Ag₂SiTe₃ in No. 9, (010) facet, thickness t = 6.6 Å; DFT-PBEsol; electron affinity (EA): 5.08 eV
Zr₃InB in No. 221, V(Zr)[0], 35-site supercell; DFT-r2SCAN; mean radial displacement of the defect's first coordination shell (positive outward): -0.007 Å; largest host-atom relaxation distance: 0.215 Å
zinc-blende InSb; DFT-PBEsol; mean atomic volume: 34.7 Å^3/atom [expt.: volume 34.12 Å³/atom (diffraction)]
W₂IrRh in No. 139; DFT-HSE06; density of states N(E) averaged over approximately EF ± 0.2 eV: 0.314 states/eV per atom; mean Fermi speed: 9.568 10⁵ m/s